Simulation summary

## N2S3O2 [C2/c]
rVV10 results
atomic volume: 16.9 Å3/atom

## wurtzite CdTe [P63mc], +0.75% biaxial strain parallel to (11-20)
DFT-PBEsol results
atomic volume: 34.6 Å3/atom
experimental value: unstrained CdTe (F-43m): volume = 34.01 Å³/atom (diffraction)

## Pd2Ti [I4/mmm]
DFT-PBEsol results
atomic volume: 14.9 Å3/atom

## Zn2Cu4Ge2Se5S3 [P1]
DFT-PBEsol results
atomic volume: 20.1 Å3/atom